Crystal & Symmetry & Case & Theory & Volume [Å³/atom] & observed \\
\hline
trigonal ordered In0.25Ga0.75Te0.25Se0.75 & P3m1 & pressurized to 1.5 GPa & PBE+D3(BJ) & 25.8 & - \\
ilmenite-type SnMnO3 & - & - & PET-OMat-S (machine-learned potential) & 12.6 & volume 12.02 Å³/atom (diffraction) \\